Calculated properties

[DFT-LDA] Cu3Mg [Pm-3m]: formation energy from the elements = -0.03 eV atom⁻¹
[r2SCANh] ordered GaTe0.5Se0.5 [P3m1, #156], P3m1 order with 0% unlike pairs (remark: doubtful: it includes the strain energy of another functional's geometry): energy measured from that of the P-6m2 ordering with an unlike-pair fraction of 33% = 0.747 meV/atom
[r2SCAN meta-GGA] Li8SnSiO8 [Amm2, #38] (remark: doubtful): hole effective mass (harmonic mean over directions) = 8.618 m0
[PET-OMat-S (machine-learned potential)] RhCu3Al6 [P3m1]: bulk modulus = 111 GPa
[PBEsol0] rocksaline MgMoN2, +1% uniaxial strain along [11-20], other dimensions held: calculated smallest direct gap = 3.095 eV
[r2SCAN meta-GGA] VO2 [Pa-3, #205]: atomic volume = 9.1 Å³ per atom; vs experimental value: VO2 (P21/c): volume 9.84 Å³/atom (diffraction)
[DFT (PBEsol)] Ta2InSe2S2 [Cc, #9], Cc order with 57% unlike pairs: calculated band gap = 0.00 eV
[DFT (PBEsol)] Au4AlGa3Te8 [P1, #1]: electron band mass = 0.39 m0
[DFT (PBEsol)] CrIr3Ru2 [Amm2], -0.5% uniaxial strain along [010]: electronic density of states near the Fermi level (within about 0.2 eV) = 0.752 states/eV per atom, E_strain = 0.664 meV/atom, axial stress under uniaxial loading (tensile positive) = -3.014 GPa
[DFT (PBEsol)] TaMoN2 [Pmm2, #25], Pmm2 order with 17% unlike pairs: formation energy from the elements = -0.91 eV atom⁻¹
[DFT (PBEsol)] Au3Cu7 [C2/m, #12]: atomic volume = 13.1 Å³ per atom
[SevenNet-l3i5 (machine-learned potential)] CoNi2Ga [P4/mmm, #123], -2% biaxial strain in the (001) plane: atomic volume = 11.3 Å³ per atom
[r2SCAN meta-GGA] Pd2CuAl [P4/mmm, #123]: atomic volume = 13.6 Å³ per atom
[r2SCAN meta-GGA] CoInSn [P4mm, #99], at 4 GPa: magnetic moment per atom = 0.27 μB per atom
[vdW-DF2] gamma′-TaCo3, +1.5% uniaxial strain along [111]: electronic density of states near the Fermi level (within about 0.2 eV) = 0.933 states/eV per atom, avg. Fermi velocity vF = 2.612 10⁵ m/s
[HISS] Na3NbSe2Te2 [Fmm2, #42]: calculated smallest direct gap = 1.699 eV, hole effective mass (harmonic mean over directions) = 0.488 m0
[MVS] LiNbS2 [P-6m2, #187]: hole effective mass (harmonic mean over directions) = 0.635 m0
[r2SCAN meta-GGA] Cs4Pb4I3Cl9 [Pm, #6]: hole effective mass (harmonic mean over directions) = 1.768 m0
[DFT (PBEsol)] Zr3PO [R-3], R-3 order with 25% unlike pairs: electronic density of states near the Fermi level (within about 0.4 eV) = 0.464 states/eV per atom
[SevenNet-0 (machine-learned potential)] MnFe3 [Pmmn, #59]: bulk modulus = 131 GPa
[WC] AlB2-type NbB2 [P6/mmm, #191]: atomic volume = 9.1 Å³ per atom
[r2SCAN meta-GGA] Y3C2 [R-3m, #166], -0.8% biaxial strain in the (11-20) plane: lattice parameter along the a axis = 3.613 angstrom, lattice constant c = 27.98 angstrom, ρ = 4.556 g/cm3, average distance from each atom to its closest neighbor = 2.423 angstrom, shortest center-to-vertex distance in the C coordination polyhedron = 2.375 angstrom, longest C–neighbour distance in the first coordination sphere = 2.636 angstrom
[rev-vdW-DF2] Zr4S2Se5Te [P3m1, #156]: electronic density of states near the Fermi level (within about 0.4 eV) = 0.222 states/eV per atom
[DFT (PBEsol)] HfPdFeGa [F-43m, #216] (remark: not the ground state): atomic volume = 14.7 Å³ per atom